First-principles data

When orthorhombic Sr₂Fe₃O₃S₂ in Pbam is calculated with DFT (r2SCAN), the volume is 14.9 Å³/atom.
When monoclinic cobalt iron gallium oxide Co₄Fe₅Ga₃O₁₆ in Pm is calculated with r2SCAN+U, the density is 5.50 g/cm³ and the energy above competing phases is 28 meV/atom.
We ran HSEsol on rhombohedral Li₃AsSe₃ in R3m and found that its theoretical band gap is 2.47 eV.
We ran hybrid DFT (HSE06) on TeO2 in P-3 and found that its theoretical least direct gap is 1.61 eV. Measurements on TeO2 (alpha-TeO2 (paratellurite), P41212) find a smallest direct gap of 3.79 eV (powder, diffuse reflectance spectroscopy).
We ran DFT (r2SCAN) on orthorhombic intermetallic YRh₃Ga₂ in Imma and found that its net magnetic moment is 0.00 μB/atom.
When beta-lutetium disilicate is calculated with DFT (r2SCAN), the density is 6.20 g/cm³, the energy above competing phases is -27 meV/atom and the cohesive energy is 6.89 eV/atom. In the lab, it shows a density of 6.02 g/cm³ (type C (monoclinic), powder, 293 K, pycnometer).
We ran DFT (r2SCAN) on trigonal Sr₂TeCl₂ in P-3m1 and found that its bulk modulus is 36 GPa.
When hexagonal intermetallic Zr₆CoIn₂ in P-62m is calculated with DFT (r2SCAN), the volume is 21.6 Å³/atom.
We ran r2SCAN+U+rVV10 on orthorhombic cobalt manganese oxide CoMnO₂ in Pna2₁ and found that its largest atomic moment is 3.99 μB, its magnetisation is 0.47 T and its lead of parallel spins over the best other order is -117 meV per magnetic atom.
When monoclinic lithium iron oxide Li₂FeO₃ in C2/m is calculated with hybrid DFT (HSE06), the band gap by HSE06 is 2.26 eV.
When trigonal lead manganese telluride Pb₄MnTe₅ in P-3m1 is calculated with DFT (r2SCAN), the density is 7.69 g/cm³, the energy above competing phases is 44 meV/atom and the cohesive energy is 3.06 eV/atom.
When Mg2In2Te5 in C2 is calculated with DFT-PBE, the formation energy is -0.56 eV/atom.